Calculated properties

Q: What does r2SCAN+D3(BJ) give for 1T-TiSe2 (biaxial ε∥ = +1%, (0001) plane)?
A: The volume is 22.0 Å³ per atom.
In experiments on unstrained TiSe2 (P-3m1), the volume is 21.60 Å³/atom (diffraction).

Task: estimate the PET-OMat-S (machine-learned potential) result for CaMgMn2Bi4 (Pmm2) (under 2 GPa).
Answer: volume 25.1 Å³ per atom

Task: estimate the PBE result for HfTiGe2Si2 (C2).
Answer: volume 16.2 Å³ per atom

Q: What does PET-OMAD-S (machine-learned potential) give for Co2C (Pnnm)?
A: The volume is 8.8 Å³ per atom.
Experimentally, it has a volume of 9.38 Å³/atom (diffraction).

Q: What does PBE+D3(BJ) give for Ga2TeSe (P3m1)?
A: The volume is 27.3 Å³ per atom.

Task: estimate the PBEsol result for EuFeTi2O6 (Fm-3m) (under 12 GPa).
Answer: volume 10.7 Å³ per atom

Q: What does PBEsol give for Zr3Sn (Fm-3m) (uniaxially strained by +1.5% along [111])?
A: The volume is 21.5 Å³ per atom.
In the lab, unstrained Zr3Sn (Pm-3n) shows a volume of 22.31 Å³/atom (diffraction).

Task: estimate the PBEsol result for RhPd2Ni (Pmm2).
Answer: volume 13.4 Å³ per atom

Task: estimate the PBEsol result for BiRuO3 (R3c).
Answer: volume 11.8 Å³ per atom

Q: What does RPBE give for In3AlBi4 (P3m1)?
A: The volume is 40.1 Å³ per atom.

Task: estimate the PBE result for Al2GaNP2 (P3m1).
Answer: volume 17.7 Å³ per atom

Q: What does SevenNet-0 (machine-learned potential) give for CsCl-type MnZn (remark: not the ground state)?
A: The volume is 13.6 Å³ per atom.
As measured, it has a volume of 14.47 Å³/atom (diffraction).

Task: estimate the PET-OMat-S (machine-learned potential) result for MoRu2Pt2Al4 (P3m1).
Answer: volume 17.4 Å³ per atom

Q: What does PBE give for cubic Ag2O?
A: The volume is 18.6 Å³ per atom.
When it is measured, the volume is 17.98 Å³/atom (diffraction).

Q: What does PET-OMat-S (machine-learned potential) give for Cd5STe4 (R3m)?
A: The volume is 34.2 Å³ per atom.

Task: estimate the PET-OMat-S (machine-learned potential) result for HgCd5Se2Te4 (P3m1).
Answer: volume 34.3 Å³ per atom